Within PBEsol, B33 ZrNi (No. 63) (at 10 GPa) is found to have a volume per atom of 15.2 Å³/atom. When ZrNi (Cmcm) at ambient pressure is measured, the volume is 16.65 Å³/atom (diffraction).
B2NP (No. 35) was studied in HSE06@PBE, where its calculated direct gap Eg,dir equals 1.800 eV.
ordered Na0.5Li0.5Mn2O4 (No. 59) was studied in PBE+U, where its formation enthalpy equals -1.99 eV per atom.
Within PBE, HfSiO4 (F-43m) (-1.6% biaxial strain in the (001) plane) is found to have a volume per atom of 23.2 Å³/atom. Measurements on unstrained HfSiO4 (I41/amd) find a volume of 10.73 Å³/atom (diffraction).
Al5Ga2N7 (No. 160) was studied in PET-OMat-S (machine-learned potential), where its lowest ω_opt(Γ) (< 0 if imaginary) equals 82.62 cm⁻¹.
fluorite-type CoSi2 (Fm-3m) (+0.75% biaxial strain in the (001) plane) was studied in GFN1-xTB (tight binding), where its strain energy equals 0.787 meV per atom and its mean in-plane stress σ∥ (positive = tensile) equals 1.170 GPa.
ordered Ba0.5Sr0.5TiO3 (No. 123) (-1.2% biaxial strain in the (100) plane) was studied in rigid-ion Morse (force field), where its volume per atom equals 12.3 Å³/atom.
NbTi3Si2Ge2 (No. 47) was studied in PBEsol, where its DOS within ~0.2 eV of EF equals 0.608 states/eV per atom.